Simulation summary

Experimentally, GaSb (P63mc) has a band gap of 0.84 eV (nanostructure, monochromated valence EELS onset). Within r²SCAN+rVV10, 2H-gallium antimonide is found to have a calculated band gap of 0.4 eV.

Within HSE, monoclinic CuNbTe2 (space group P21/m) is found to have a calculated band gap of 0.0 eV.

Within HSE, CaAg2Te2 (space group P-3m1) is found to have a calculated band gap of 1.8 eV.

Within HSE, Sr7PbAl16Si16O64 (space group P-3) is found to have a calculated band gap of 6.5 eV.

monoclinic Pr2Mo2C3 (space group P21/c) was studied in r²SCAN (remark: 4f levels left out), where its calculated band gap equals 0.0 eV.

triclinic samarium selenite (Sm2(SeO3)3) (space group P-1) was studied in HSE (remark: 4f levels left out), where its calculated band gap equals 5.3 eV.

Within HSE, perovskite LuGaO3 (space group Pnma) is found to have a calculated band gap of 5.7 eV.

Within HSE, RhSnS (space group P21/c) is found to have a calculated band gap of 0.6 eV.

Within HSE, triclinic Rb3SiO3(NH2) (space group P-1) is found to have a calculated band gap of 4.9 eV.

Experiment gives ScVO4 (I41/amd) an optical gap of 3.49 eV (77 K, lowest band of the luminescence excitation spectrum). Within HSE, zircon-type ScVO4 (space group I41/amd) is found to have a calculated band gap of 4.2 eV.

Experimentally, CuAlS2 (I-42d) has a band gap of 3.4 eV. chalcopyrite CuAlS2 (space group I-42d) was studied in r²SCANh, where its calculated band gap equals 3.0 eV.

In the lab, Li2In2GeSe6 (Cc) shows a band gap of 2.3 eV. monoclinic Li2In2GeSe6 (space group Cc) was studied in HSE, where its calculated band gap equals 2.2 eV.